DFT results

## D023 HfAl3 (space group I4/mmm), Nb substituting for Hf, 25% Nb
DFT (r2SCAN) results
electronic density of states near the Fermi level (within about 0.4 eV): 0.296 states/eV per atom

## TaWMo2Si8 (space group Pmmm), In substituting for Si (next to 4 Mo, 5 Si and 1 Ta), 6.25% In
optB88-vdW results
electronic density of states near the Fermi level (within about 0.4 eV): 0.270 states/eV per atom

## Ir2PdNiSi2Ge2 (space group Pm)
DFT (LDA) results
electronic density of states near the Fermi level (within about 0.4 eV): 0.280 states/eV per atom
mixing enthalpy with respect to Pm Ir2PdNiSi4 and Pm Ir2PdNiGe4: 43.78 meV atom⁻¹

## LaMnSi (space group P4/nmm)
DFT-PBE results
electronic density of states near the Fermi level (within about 0.4 eV): 0.818 states/eV per atom
spin polarisation near the Fermi level: -46.00 %
maximum local spin moment: 1.956 Bohr magnetons
experiment: ordered moment 3.27 μB (powder, for Mn, 1.4 K, neutron diffraction)

## BaSrNb2O6 (space group P4/mmm), neutral V_O defect (site 3 of 3), calculated in a cell of 30 atoms
DFT-PBEsol results
electronic density of states near the Fermi level (within about 0.4 eV): 0.272 states/eV per atom

## Hf2ZrTiSi4 (space group Pm)
DFT (LDA) results
electronic density of states near the Fermi level (within about 0.4 eV): 0.328 states/eV per atom

## TaPt3 (space group Pmmn), Zn_Pt defect (site 2 of 2), doped with 16.7% zinc
DFT-PBEsol results
electronic density of states near the Fermi level (within about 0.4 eV): 0.450 states/eV per atom

## Ba2TiTaO6 (space group P4/mmm), neutral V_Ba defect, calculated in a cell of 30 atoms
DFT-PBEsol results
electronic density of states near the Fermi level (within about 0.4 eV): 0.130 states/eV per atom

## HfSeTe, Nb substituting for Hf in a sheet, 14.3% Nb
DFT-PBE results
remark: doubtful
electronic density of states near the Fermi level (within about 0.4 eV): 0.348 states/eV per atom

## Mg3PdCu8 (space group P-4m2), neutral V_Cu defect (12-fold site), calculated in a cell of 24 atoms
DFT-PBE results
electronic density of states near the Fermi level (within about 0.4 eV): 0.337 states/eV per atom

## TiMoSeTe3 (space group P3m1), Sb_Te defect (site 1 of 3), 1 out of 12
DFT (LDA) results
electronic density of states near the Fermi level (within about 0.4 eV): 0.490 states/eV per atom

## alpha-ThSi2-type LaSi2 (space group I41/amd)
DFT-PBEsol results
electronic density of states near the Fermi level (within about 0.4 eV): 0.501 states/eV per atom

## Mo3CrN4 (space group P-3m1)
DFT-PBE results
remark: doubtful
electronic density of states near the Fermi level (within about 0.4 eV): 0.527 states/eV per atom

## HfZrWMo3 (space group R3m), neutral Mo_Hf defect, calculated in a cell of 24 atoms
DFT (LDA) results
electronic density of states near the Fermi level (within about 0.4 eV): 0.641 states/eV per atom

## Si7C (space group Amm2), Sb substituting for Si (site 5 of 5), 1 in 28
DFT-PBE results
remark: doubtful
electronic density of states near the Fermi level (within about 0.4 eV): 0.141 states/eV per atom

## Li3Pb (space group Fm-3m), neutral H_i defect, calculated in a cell of 32 atoms
LAK results
electronic density of states near the Fermi level (within about 0.4 eV): 0.281 states/eV per atom